DFT results

[HSEsol] MoRu2TiN4 (P3m1, no. 156): calculated band gap Eg = 0.00 eV
[HSE12] Nb4Zr (R-3m, no. 166): calculated band gap Eg = 0.00 eV
[SCAN+rVV10] SiBiTe3 (R-3): calculated band gap Eg = 0.81 eV [experimental value: band gap = 0.25 eV (infrared absorption edge)]
[LDA] SrO2 (C2/c), -1.5% biaxial strain in the (001) plane: calculated band gap Eg = 2.75 eV
[HSE06] Ti10CdIn (C2/m): calculated band gap Eg = 0.00 eV
[HSE06] PbCdF6 (R-3, no. 148) (remark: doubtful: it relaxed to a cell whose proportions differ from the given one's by over 8%): calculated band gap Eg = 4.26 eV
[optB88-vdW] InPd6Ta (P4/mmm, no. 123): calculated band gap Eg = 0.00 eV
[GW (G0W0 from r²SCAN)] AlSc2N3 (I4/mmm, no. 139), +1.5% uniaxial strain along [001]: calculated band gap Eg = 1.43 eV
[PBEsol] Zn2Cd4Se5Te (P3m1, no. 156), at 0.5 GPa: calculated band gap Eg = 0.00 eV
[rev-vdW-DF2] CdI2-type HfTe2: calculated band gap Eg = 0.00 eV
[DD-r²SCANH] SrNa2GeCl6 (R3, no. 146), on the lattice of Ag2SrGeCl6: calculated band gap Eg = 6.54 eV
[M06-SX] NaAgPo (P4/nmm): calculated band gap Eg = 0.37 eV